{"compound": "orthorhombic PtSi", "system": "Ag substituting for Pt (Ag_Pt), 25% Ag", "method": "optB88-vdW", "average DOS within approximately ±0.4 eV of the Fermi level [states/eV per atom]": 0.316}
{"compound": "LuScSi2O7", "space_group": "C2", "system": "Cl substituting for O (site 3 of 4), 1 in 21", "method": "PBEsol", "remark": "doubtful", "ΔE_sub [eV]": 4.9}
{"compound": "Al(001) surface", "system": "18.1 Å film", "experimental value": "work function = 4.41 eV (fcc, (001) face)", "method": "LDA", "WF [eV]": 4.3}
{"compound": "Fe2Mn(0001) surface", "space_group": "P-3m1", "system": "9.7 Å film", "method": "PBEsol", "remark": "doubtful: it includes the strain energy of another functional's geometry", "surface energy per unit area [J/m²]": 2.9}
{"compound": "Ta4NbHfSi12", "space_group": "I222", "method": "SevenNet-l3i5 (machine-learned potential)", "B_0 [GPa]": 181}
{"compound": "SrCaTe2", "space_group": "P4/mmm", "system": "(110) surface, 9.7 Å film", "method": "HSE06@PBE", "calculated band gap [eV]": 2.7}
{"compound": "ScN", "system": "thin (001)-oriented layer, about 11 Å thick, with Al for the outermost Sc", "method": "LAK", "conduction band minimum below the vacuum level [eV]": 4.7}
{"compound": "m-HfO2", "system": "neutral O monovacancy (V_O) (4-fold site), 24-atom cell", "method": "PBE0", "calculated energy of the lowest unoccupied state relative to the highest occupied state [eV]": 3.103}
{"compound": "AlRu2Ti(110) surface", "space_group": "P4/mmm", "system": "4.3 Å film", "method": "PBEsol", "WF [eV]": 4.6}
{"compound": "Sb4Se3STe2", "space_group": "Pm", "method": "LDA", "mean atomic volume [Å³/atom]": 27}
{"compound": "Ta2HfC3(001) surface", "space_group": "I4/mmm", "system": "13.5 Å film", "method": "PBEsol", "average DOS within approximately ±0.2 eV of the Fermi level [states/eV per atom]": 0.326}
{"compound": "Sn2Si6GeC7", "space_group": "Imm2", "method": "MACE-MPA-0 (machine-learned potential)", "B_0 [GPa]": 136}
{"compound": "PbSn5S4Se2", "space_group": "Amm2", "method": "PBEsol", "density [g/cc]": 6.041, "average nearest-neighbour interatomic distance [angstrom]": 2.859, "lattice parameter a [angstrom]": 5.849, "unit cell dimension b [angstrom]": 5.852, "lattice parameter c [angstrom]": 17.46, "mean bond length at the Pb site for 6-fold coordination [angstrom]": 2.942}
{"compound": "ZrHfBr7Cl", "space_group": "P1", "method": "LDA", "frequency of the highest optical mode at Γ in the computed cell [cm⁻¹]": 298.3}
{"compound": "wolframite-type MoMnO4", "experimental value": "MoMnO4 (C2/m): volume = 14.23 Å³/atom (diffraction)", "method": "MACE-MPA-0 (machine-learned potential)", "remark": "not the ground state", "mean atomic volume [Å³/atom]": 12}
{"compound": "MoWTaP3", "space_group": "P3m1", "system": "neutral H at an interstitial site (H_i), 24-atom cell, from the pure elements", "method": "optB88-vdW", "remark": "doubtful: it includes the strain energy of another functional's geometry", "defect formation energy [eV]": 0.3}